{"formula": "PtNi2Zn", "sg": "I-4m2", "xc": "HSE", "volume [Å³ per atom]": 12.8}
{"formula": "BaSrPdGa", "sg": "R3m", "xc": "HSE", "volume [Å³ per atom]": 37.1}
{"formula": "YInS3", "sg": "Cmc21", "xc": "PET-OMat-S+D3(BJ) (machine-learned potential)", "volume [Å³ per atom]": 25.4}
{"formula": "ZrRhPdPt", "sg": "Pmmm", "xc": "r2SCAN+SOC", "volume [Å³ per atom]": 15.8}
{"formula": "Cd5HgSe2Te4", "sg": "C2", "xc": "Stillinger-Weber (force field)", "volume [Å³ per atom]": 31.8}
{"formula": "TaGe", "sg": "Fdd2", "xc": "MACE-MPA-0 (machine-learned potential)", "volume [Å³ per atom]": 17.5}
{"formula": "PbCd4S3Se2", "sg": "C2/m", "xc": "r²SCAN", "volume [Å³ per atom]": 22.5}
{"formula": "RbK2ScCl6", "sg": "R-3", "xc": "PET-OMat-S (machine-learned potential)", "volume [Å³ per atom]": 33.3}
{"formula": "ordered In0.8Al0.2Sb", "sg": "I-4m2", "xc": "PET-OMAD-S (machine-learned potential)", "volume [Å³ per atom]": 33.4}
{"formula": "In3GaSe2S2", "sg": "R3m", "xc": "PBEsol+D3", "volume [Å³ per atom]": 25.4}
{"formula": "Pt2PdZn4", "sg": "I4/mmm", "xc": "optB86b-vdW", "volume [Å³ per atom]": 15.7}
{"formula": "YAuOSe", "sg": "P4/nmm", "xc": "r²SCAN", "volume [Å³ per atom]": 18.3}
{"formula": "Hf2Zr2CN3", "sg": "P3m1", "xc": "SG4", "volume [Å³ per atom]": 11.8}
{"formula": "MgBe2F6", "sg": "P-31m", "xc": "GGA-PBEsol", "volume [Å³ per atom]": 8.5}
{"formula": "ε-InSe", "case": "-2% uniaxial deformation along [0001]", "xc": "rev-vdW-DF2", "volume [Å³ per atom]": 29.5}
{"formula": "Ti2Cr", "sg": "Cmcm", "case": "+1.2% uniaxial strain along [010]", "xc": "PET-MAD-S 1.6 (machine-learned potential)", "volume [Å³ per atom]": 15.1}
{"formula": "MoW2N6", "sg": "C222", "case": "at p = 1.5 GPa", "xc": "GGA-PBEsol", "volume [Å³ per atom]": 20.4}
{"formula": "fluorite-type PtSn2", "sg": "Fm-3m", "xc": "GGA-PBEsol", "volume [Å³ per atom]": 22.5, "experiment": "volume 22.25 Å³/atom (diffraction)"}
{"formula": "Mg4LaCd", "sg": "P4/mmm", "xc": "GGA-PBEsol", "volume [Å³ per atom]": 24.1}
{"formula": "Sr3Ca3CoCu2Al3", "sg": "Cm", "case": "at 2 GPa", "xc": "SG4", "volume [Å³ per atom]": 27.8}
{"formula": "Ag3Zn", "sg": "P63/mmc", "xc": "r2SCAN+SOC", "volume [Å³ per atom]": 16.4}
{"formula": "alpha-Ti", "sg": "P63/mmc", "xc": "rMS-RPBEl", "volume [Å³ per atom]": 17.5, "experiment": "volume 17.64 Å³/atom (diffraction)"}
{"formula": "Sr8N4Se", "sg": "F-43m", "xc": "r²SCAN", "volume [Å³ per atom]": 28.4}
{"formula": "Li2CaSi", "sg": "F-43m", "xc": "LDA", "volume [Å³ per atom]": 18.4}
{"formula": "ScAl2N3", "sg": "I-4m2", "case": "-0.75% uniaxial strain along [100]", "xc": "GGA-PBEsol", "volume [Å³ per atom]": 11.6}
{"formula": "ordered Mg0.75Zn0.25O", "sg": "P-6m2", "case": "at p = 6 GPa", "xc": "PET-MAD-S 1.6 (machine-learned potential)", "volume [Å³ per atom]": 10.6}
{"formula": "BaSrB2O5", "sg": "P1", "xc": "MACE-MPA-0 (machine-learned potential)", "volume [Å³ per atom]": 15.2}
{"formula": "Tl2Se3", "sg": "C2/c", "xc": "r²SCAN", "volume [Å³ per atom]": 29.0}
{"formula": "Tl3ClBr2", "sg": "P-3m1", "xc": "LDA", "volume [Å³ per atom]": 32.3}
{"formula": "KLiS", "sg": "P4/nmm", "xc": "LDA", "volume [Å³ per atom]": 19.9}
{"formula": "InGa5P6", "sg": "Pmm2", "xc": "GFN1-xTB (tight binding)", "volume [Å³ per atom]": 22.9}
{"formula": "GaCl", "sg": "C2/m", "xc": "LDA", "volume [Å³ per atom]": 24.1}